Simulation summary

Within r²SCAN+rVV10, As2Se6S6 (R32) is found to have a net magnetic moment μ of 0.00 μ_B/atom. Within PBE, Na6AuTe2F (Fm-3m, #225) is found to have a mass per unit volume of 3.94 g/cc, an energy relative to the most stable decomposition products of 144 meV atom⁻¹ and a cohesive energy per atom of 2.58 eV atom⁻¹. Within PBE, CaMoO3 (Pnma) is found to have a volume of 12.0 Å3/atom. When it is measured, the volume is 11.84 Å³/atom (diffraction). Within r2SCAN, K5V4Mo7O31 (Amm2) is found to have a mass per unit volume of 4.57 g/cc, an energy relative to the most stable decomposition products of 75 meV atom⁻¹, a cohesive energy per atom of 5.45 eV atom⁻¹ and a D(E_F) of 0.12 per eV per atom. MnFe3B (Cmcm, #63) was studied in r2SCAN, where its formation energy equals -0.10 eV atom⁻¹. Cr3TeBr4Cl3 (P3m1, #156) was studied in r²SCAN+rVV10, where its energy relative to the most stable decomposition products equals 17 meV atom⁻¹. Within HSEsol, FrTlGeBr6 (F-43m, #216) is found to have a computed band gap of 1.83 eV. Within r2SCAN, NiAs-type IrSn is found to have a bulk modulus B of 173 GPa.